First-principles data

CSe2 (P42/mnm) by LAK (remark: doubtful) → hole eff. mass (directional harmonic avg.) 0.872 mₑ
C16H11IO (P1) by r2SCAN+D3(BJ) → ρ_calc 1.824 g/cm3, average nearest-neighbour interatomic distance 1.181 Å, cell parameter a 3.995 Å, b-axis length 6.472 Å, c-axis length 12.66 Å, I-site bond distance averaged over the first neighbor shell 2.095 Å
HfZrCu2Ga2 (P-6m2), -1% axial strain in the [0001] direction by optB88-vdW → calculated energy band gap 0.0 eV
Te (P3121), [11-20]–[1-100] shear strain: +1.8% by PBEsol → strain energy per atom 0.661 meV atom⁻¹, τ_shear 0.366 GPa
Tl2Cu2ZrSe4 (C2/m) by SevenNet-0 (machine-learned potential) (remark: without LO-TO splitting) → maximum zone-center phonon frequency (no LO-TO splitting) 169 cm-1
Li2BeSiTe4 (P1), ε_biax = +4.5% in the (001) plane, all other strains zero by HSE06 → calculated energy band gap 1.4 eV
L10 FePd, two-up, one-down spin sequence by SCAN+rVV10 → near-Fermi-level density of states (DOS, window half-width ≈ 0.4 eV) 0.891 states/eV per atom, spin polarization near the Fermi level -24.70 %, highest spin magnetic moment among all atomic sites 3.217 μ_B, energy referenced to the calculation started from parallel spins 240.3 meV per Fe atom; vs experiment: FePd (P4/mmm): ordered moment 3.01 μB (for Fe, extrapolated from room temperature to 0 K, by neutron diffraction)
gamma-Si3N4, -1.6% axial strain in the [110] direction by GFN1-xTB (tight binding) → cell volume per atom 9 A^3/atom; vs experiment: unstrained Si3N4 (P63/m): volume 10.39 Å³/atom (200 K, diffraction)
Sc2InSe (R-3m) by vdW-DF-C09 → calculated energy band gap 0.0 eV
CdHgZn2Te4 (Cm) by Stillinger-Weber (force field) → cell volume per atom 31 A^3/atom
scheelite SrWO4 (I41/a), [001]–[100] shear strain: +4.5% by vdW-DF → strain energy per atom 3.197 meV atom⁻¹, τ_shear 1.440 GPa
RbLiHfF6 (P312) by WC → calculated energy band gap 7.6 eV
BaCaMnO4 (I4mm), +1% axial strain in the [001] direction by r2SCANh → calculated energy band gap 1.8 eV
VCr2AlB4 (Pmmm) by AM05 → near-Fermi-level density of states (DOS, window half-width ≈ 0.2 eV) 0.376 states/eV per atom
Ti4O5 (I4/m) by r2SCAN → cell volume per atom 10 A^3/atom
La4BiAs2Te (P2/m) by r2SCAN → cell volume per atom 32 A^3/atom